HSE06 run on MgTi4Rh5 (P4/mmm), (110) surface, 4.4 Å film (remark: doubtful: it includes the strain energy of another functional's geometry) finished: surface energy = 1.7 J/m^2
vdW-DF3-opt1 run on tetragonal Ru2Ir3Zn (P4/mmm, tetragonal), (101)-oriented surface, film 13.1 angstroms in thickness finished: workfunction = 4.9 eV
PBEsol run on ReTe2, sheet finished: electron affinity χ = 3.7 eV
optB88-vdW run on orthorhombic molybdenum diarsenide (Cmc21, orthorhombic), (100)-oriented surface, film 9.7 angstroms in thickness finished: mean density of states in a window of roughly ±0.2 eV centred on EF = 0.721 states/eV per atom
PBEsol run on tetragonal Sc3CoAu2 (P4/mmm, tetragonal) finished: mean density of states in a window of roughly ±0.4 eV centred on EF = 0.739 states/eV per atom, spin polarization near the Fermi level = -0.65 %, maximum local spin moment = 0.677 Bohr magnetons
r²SCAN-L run on β-K2SO4-type dibarium silicate, Ge_Si center, 1 of 4 replaced (remark: doubtful: it includes the strain energy of another functional's geometry) finished: substitution energy E_sub = 3.7 eV
HSE12s run on monoclinic FeIr2 (C2/m, monoclinic), (100)-oriented surface, film 9.3 angstroms in thickness (remark: not the ground state; doubtful) finished: workfunction = 4.7 eV
r2SCAN run on monoclinic La2AgF8 (C2/m, monoclinic), Ca_La center, 1 of 6 replaced finished: substitution energy E_sub = 4.0 eV
r2SCAN run on tetragonal MgHfZrPd (P4mm, tetragonal), Sc_Hf center, 1 of 8 replaced finished: a-axis length = 3.270 Å, unit-cell edge length c = 7.440 Å, avg. dopant–NN distance (13 neighbors) = 3.070 Å, volumetric strain based on volume per atom = -0.142 %
PBEsol run on orthorhombic Mn3Ru2CoAs3 (Amm2, orthorhombic), (010)-oriented surface, film 5.5 angstroms in thickness finished: magnetic moment per atom = 1.4 μB/atom
PBEsol run on hexagonal PdPtGe (P63mc, hexagonal), (10-10)-oriented surface, film 3.5 angstroms in thickness finished: calculated band gap Eg = 0.0 eV
r2SCAN run on rhombohedral Sc2GeSe (R-3m, rhombohedral) finished: mean density of states in a window of roughly ±0.4 eV centred on EF = 0.201 states/eV per atom
HSE06 run on hexagonal CaRh3Sn2 (P6mm, hexagonal) finished: mean density of states in a window of roughly ±0.4 eV centred on EF = 0.358 states/eV per atom
HSE06 run on Pt4Cu5 (I4/mmm), (100) surface, 3.9 Å film finished: calculated band gap Eg = 0.0 eV
PBEsol+DMFT run on B1 lead monosulfide, Nb_Pb center, 1 of 16 replaced finished: largest local d moment surviving at long times in the paramagnet = 2.830 Bohr magnetons, max. instantaneous d moment = 3.008 Bohr magnetons
HSE06 run on CuIn3As2Te2 (P-4m2), Mn substituting for Cu, 1 in 4 (remark: doubtful) finished: substitution energy E_sub = 0.1 eV
LDA run on orthorhombic RhSn4 (Ccce, orthorhombic) finished: mean density of states in a window of roughly ±0.2 eV centred on EF = 0.356 states/eV per atom
r²SCAN+rVV10 run on α-plumbous oxide (P4/nmm, tetragonal) finished: a-axis length = 3.991 Å, unit-cell edge length c = 4.993 Å [observed: a = 3.98, c = 5.023 Å (α-PbO litharge, tetragonal)]
OFR2 run on Pt3Al (Pm-3m), Si substituting for Pt, 4.17% Si finished: mean density of states in a window of roughly ±0.4 eV centred on EF = 0.408 states/eV per atom
HISS+SOC run on monoclinic Li3Ba2NbN4 (C2/c, monoclinic), (001)-oriented surface, film 9.6 angstroms in thickness finished: electron affinity χ = 1.0 eV
r2SCAN run on monoclinic HgZn5S3Se3 (Pm, monoclinic), neutral V_Se center (site 2 of 3), relative to the pure elements, supercell of 24 atoms finished: formation energy E_f = 4.0 eV
HSE06 run on SrSiAs2 (I-42d), (110) surface, 5.0 Å film finished: average nearest-neighbour interatomic distance = 2.466 Å, extent of the slab's atomic coordinates along the surface normal = 3.618 Å, shortest interatomic distance = 2.206 Å
r²SCAN+SOC run on tetragonal Mg4IrCu (P4/mmm, tetragonal), (101)-oriented surface, film 9.1 angstroms in thickness finished: workfunction = 3.2 eV
HSE06 run on trigonal Zr2N2S (P-3m1, trigonal) finished: average volume per atom = 14 Å³/atom [observed: volume 14.43 Å³/atom (diffraction)]
r2SCAN run on open-framework elemental silicon (Si24), Se_Si center (site 1 of 3), 1 of 36 replaced (remark: doubtful) finished: M_tot per cell = 0.223 Bohr magnetons, maximum local spin moment = 0.025 Bohr magnetons
PBEsol run on tetragonal Y2Cu7Al (P-4m2, tetragonal), neutral V_Cu center (site 2 of 5), supercell of 40 atoms finished: mean density of states in a window of roughly ±0.4 eV centred on EF = 0.520 states/eV per atom
MEAM (force field) run on orthorhombic Co5Pd3 (Amm2, orthorhombic) finished: G_VRH = 132.5 GPa, Young's modulus (Voigt–Reuss–Hill average) = 343.0 GPa, maximum zone-centre phonon frequency ω_max of the modelled cell = 325.0 cm-1, mixing energy relative to Co and Pd in the P63/mmc structure = -129.3 meV/atom, Poisson's ratio νH in the Hill approximation = 0.294, longitudinal sound velocity vl (polycrystalline) = 6.702 km/s
r2SCAN run on tetragonal MnAlSi (I4mm, tetragonal) (remark: without LO-TO splitting) finished: highest-frequency Γ mode without LO–TO splitting = 512 cm-1
SevenNet-l3i5 (machine-learned potential) run on tetragonal MgTa4Rh5 (P4/mmm, tetragonal) finished: c44 = 41.33 GPa, Poisson's ratio νH in the Hill approximation = 0.413, longitudinal sound velocity vl (polycrystalline) = 4.261 km/s, polycrystalline transverse sound velocity = 1.640 km/s, θD from elastic constants = 218.8 K
vdW-DF-cx run on rhombohedral Fe3Ga2 (R-3m, rhombohedral) finished: mean density of states in a window of roughly ±0.2 eV centred on EF = 0.625 states/eV per atom, spin polarization near the Fermi level = -33.92 %, maximum local spin moment = 2.201 Bohr magnetons
PBEsol run on RbLiBr2 (Immm) finished: a-axis length = 4.266 Å, cell length b = 7.441 Å, unit-cell edge length c = 15.43 Å, crystallographic density Dx = 3.421 g cm⁻³, average nearest-neighbour interatomic distance = 2.734 Å, mean separation ⟨d⟩ between rubidium and its 16 closest neighbors = 3.901 Å
r2SCAN run on L12 FePd3, Mn_Pd center, 1 of 24 replaced finished: mean density of states in a window of roughly ±0.4 eV centred on EF = 0.712 states/eV per atom, spin polarization near the Fermi level = -52.27 %, M_tot per cell = 39.25 Bohr magnetons, maximum local spin moment = 4.156 Bohr magnetons